Compound  Space group  System  Theory  Remark  Result  experiment
Si5C3  P-4m2  at 6 GPa  PBEsol  doubtful  electronic DOS in a window of about ±0.2 eV centered on the Fermi energy 0.247 states/eV per atom  -
VSi2C3  Cm, no. 8  -  MN15-L  -  electronic DOS in a window of about ±0.4 eV centered on the Fermi energy 0.203 states/eV per atom; spin polarization near EF 99.97 %; highest spin moment of any atom 1.046 Bohr magnetons  -
Hg3Zn2S5  Cm, no. 8  -  HSE06  -  calculated VBM–CBM gap 1.29 eV  -
Ga  R-3m  -  HSE06  -  calculated VBM–CBM gap 0.00 eV  Ga (Cmce): band gap 0 eV (a metal, no gap)
Na3Ag3As2  R-3m, no. 166  -  PET-OMat-S (machine-learned potential)  without LO-TO splitting  highest Γ-point phonon frequency 242 cm-1  -
silicon diselenide  P2_1/c, no. 14  -  GW (G0W0 from r2SCAN)  -  calculated VBM–CBM gap 3.84 eV  SiSe2 (phase not stated): band gap 2.4 eV
Al4PAs3  Amm2  -  GFN1-xTB (tight binding)  -  shear modulus (VRH average) 30.39 GPa; Hill Young's modulus EH 79.41 GPa; Poisson's ratio (Voigt–Reuss–Hill average) 0.307; empirical Vickers hardness estimate 4.588 GPa; polycrystalline longitudinal sound velocity 5.576 km/s; vt (polycrystal) 2.944 km/s  -
Co2MnPd  P4/nmm, no. 129  -  HISS  -  electronic DOS in a window of about ±0.2 eV centered on the Fermi energy 0.234 states/eV per atom; spin polarization near EF -31.46 %; highest spin moment of any atom 3.645 Bohr magnetons  -
Pd6NiAg  P4/mmm  -  WC  doubtful  magnetization M 0.17 μ_B/atom  -
SrCuV2F11  I4/m, no. 87  -  PBE+U  -  ΔEf -2.94 eV per atom  -
K3TaSe4  I-42m, no. 121  -  PBEsol  without LO-TO splitting  highest Γ-point phonon frequency 275 cm-1  -
osmium tetrachloride  Cmmm, no. 65  -  PBEsol+SOC  -  magnetization M 0.00 μ_B/atom  -
C34H44  P-1, no. 2  at 1.5 GPa  LDA  -  electron effective mass 3.43 mₑ  -
Mg2CdZnTe4  I-42m, no. 121  -1% biaxial strain in the (001) plane  PBEsol  -  directionally averaged hole effective mass (harmonic mean) 0.292 mₑ; ΔE vs. the undeformed cell 0.913 meV/atom; mean in-plane normal stress in the tension-positive convention -0.429 GPa  -
ZnSnP14  Pnma  -3% uniaxial strain along [010]  r2SCAN0  -  calculated smallest valence-to-conduction band gap at the same k-point 2.708 eV  unstrained ZnSnP14 (Pnma): band gap 1.6 eV
VTi5ZrN7  R3m, no. 160  -  LDA  -  electronic DOS in a window of about ±0.4 eV centered on the Fermi energy 0.451 states/eV per atom  -